compound, space group, system, theory, remark, result, experiment
tetragonal rutile tin(IV) oxide, -, -2% uniaxial strain along [001], rigid-ion Morse (force field), -, volume 12 Å³ per atom, unstrained SnO2 (P42/mnm): volume 11.92 Å³/atom (diffraction)
Cd₂InP, Cmcm, -, MACE-MPA-0 (machine-learned potential), -, formation energy 0.1 eV per atom, -
GeO₄V₂, I2₁2₁2₁, -, PBE+U, -, largest spin moment on one atom 2.670 μB, -
h-scandium(III) nitride, -, -, r2SCAN, without LO-TO splitting, highest zone-center phonon 519 cm⁻¹, "ScN (Fm-3m): highest zone-centre phonon 340.7 cm⁻¹ (film, spectroscopic ellipsometry)"
Ga₂Hg₂Se₃Te, P3m1, -, PBE+D3(BJ), -, formation energy -0.2 eV per atom, -
BiO₆Pb₂Ta, Pmm2, -, mBJ, -, theoretical band gap 2.5 eV, -
TaNb2N3, P21/m, -2% uniaxial strain along [001], PBEsol, -, "density of states within about 0.4 eV of the Fermi level 0.409 states/eV per atom; energy relative to the unstrained cell 3.644 meV/atom; uniaxial stress, positive in tension -5.716 GPa", -
ReSSe₃Sn, P3m1, -, LAK, -, density of states within about 0.2 eV of the Fermi level 0.386 states/eV per atom, -
LiCoO2, P4/mmm, -, HSE06, -, magnetic moment 1.0 μB per atom, -
divanadium trioxide (V₂O₃), R3̄m, -1.6% biaxial strain in the (0001) plane, PBEsol, -, theoretical band gap 0.0 eV, unstrained V2O3 (phase not stated): band gap 0.66 eV (70 K)
CoNi₂Sn₆, P3̄m1, -, SevenNet-0 (machine-learned potential), without LO-TO splitting, highest zone-center phonon 152 cm⁻¹, -
dicopper antimonide (Cu₂Sb), P4/nmm, -, WC, -, density of states within about 0.2 eV of the Fermi level 0.295 states/eV per atom, -
AlP₅Sb₄, R3m, -, r2SCAN, doubtful: the gap is so narrow that the bands may be inverted, electron effective mass 0.44 electron masses, -
ordered Bi₂Se₀.₇₅Te₀.₂₅, P3m1, -, PET-OMAD-S (machine-learned potential), doubtful: it includes the strain energy of another functional's geometry, formation energy -0.2 eV per atom, -
Bi₃La₅, P6₃/mcm, -, AM05, doubtful: it includes the strain energy of another functional's geometry, formation energy -0.8 eV per atom, -
LaCrO3, R-3c, "+1.5% uniaxial strain along [0001], other dimensions held", MACE-MPA-0 (machine-learned potential), -, "energy relative to the unstrained cell 2.001 meV/atom; uniaxial stress, positive in tension 3.448 GPa", -
BMg₂, P4₂/mnm, -, PET-MAD-S 1.6 (machine-learned potential), -, shear modulus (Hill average) 31.47 GPa; Young's modulus (Hill average) 80.00 GPa, -
double perovskite La₂LiO₆Ru, -, -1.5% biaxial strain in the (010) plane, vdW-DF2, -, hole mass (harmonic mean over directions) 2.335 m_e; largest spin moment on one atom 1.792 μB, "unstrained La2LiO6Ru (P21/c): ordered moment 2.2 μB (for Ru, give or take 0.2, by neutron diffraction)"
AsCaIZn, Pmm2, -, PBE, -, density 3.502 g/cm³; mean distance to the nearest neighbour 2.683 Å; lattice constant a 4.359 Å; lattice constant b 4.930 Å; lattice constant c 6.780 Å; mean distance from the Zn site to its 2 nearest neighbours 2.390 Å, -
ordered MoS₀.₅Se₁.₅, P3̄m1, P-3m1 order with 20% unlike pairs, rev-vdW-DF2, doubtful: it includes the strain energy of another functional's geometry, energy relative to the P3m1 order 1.099 meV/atom, -
WC-type vanadium(III) nitride, -, -, r2SCAN, -, volume 9 Å³ per atom, VN (Fm-3m): volume 8.77 Å³/atom (diffraction)
AsSb3Se2Te4, R3m, -, r²SCAN+rVV10, -, theoretical band gap 0.0 eV, -
S₄SnTi, P3m1, "+2% biaxial strain in the (0001) plane, other dimensions held", PBEsol, -, theoretical band gap 0.4 eV, -
InSScTe₂, -, "two-dimensional (2D) nanosheet, -2% biaxial strain in its plane", LDA, doubtful, ionization energy 4.8 eV, -
AlBaHSi, P3m1, +2% biaxial strain in the (10-10) plane, PET-OMAD-S+D3(BJ) (machine-learned potential), -, lowest optical phonon at the zone centre (negative if imaginary) 141.2 cm⁻¹, -
gadolinium bromide tungstate (GdWO₄Br), P1̄, -, PBE+U, -, volume 19 Å³ per atom, -
MoPbS₄, Cmmm, -, PET-OMAD-S (machine-learned potential), -, volume 23 Å³ per atom, -
Ge₂SbTe₅Y, P3m1, at 2 GPa, rev-vdW-DF2, -, volume 29 Å³ per atom, -
ordered Ga₀.₅Al₀.₅N, P3m1, -, PBEsol0, -, theoretical smallest direct gap 4.536 eV, -
C₄NbTa₂V, Pmm2, -2.25% uniaxial strain along [100], PBEsol, -, "energy relative to the unstrained cell 8.462 meV/atom; uniaxial stress, positive in tension -11.34 GPa", -
scheelite-type INaO₄, I4₁/a, -, PBEsol+D3, -, volume 14 Å³ per atom, volume 14.18 Å³/atom (diffraction)
WMoS2Se2, P-3m1, +0.5% uniaxial strain along [1-100], r²SCAN+D3(BJ), doubtful, electron effective mass 0.70 electron masses, -